Compound & Symmetry & Case & Theory & Result & measured \\
\hline
antimony selenide (Sb₂Se₃) & - & 2D form & optB88-vdW & E_vac − E_VBM 5.72 eV & - \\
tin disulfide (SnS₂) & - & 2D form, parallel-stacked bilayer, S on top of S & PBE+D3(BJ) & cell parameter a 3.654 Å; mean NN distance 2.579 Å; thickness between the outermost atoms 9.564 Å; distance between the centres of the two layers 6.595 Å & - \\
Bi₂SeTe₂ & - & 2D form & hybrid DFT (HSE06) & calculated minimum direct band gap 1.722 eV & - \\
Bi2S3 & - & sheet, two layers, parallel, S over a deeper S & revPBE+D3(BJ) & E_vac − E_VBM 5.95 eV & - \\
C15 CaAl2 & Fd-3m & - & PET-OMat-S (machine-learned potential) & volume per atom 21.5 Å³/atom & volume = 21.49 Å³/atom (diffraction) \\
MoWSi2C4 & P3m1 & 1 + 1 superlattice & MACE-MPA-0 (machine-learned potential) & volume per atom 11.6 Å³/atom & - \\
CoFeNi & Pmm2 & 1:1 superlattice & DFT (PBE) & net magnetization 1.59 μB/atom & Fe0.3333Co0.3333Ni0.3333 (alloy, Fm-3m): saturation moment per atom = 1.7 μB (5 K, SQUID magnetometry) \\
InS & - & sheet, two layers, parallel, S over S & hybrid DFT (HSE06) & calculated minimum direct band gap 2.452 eV & - \\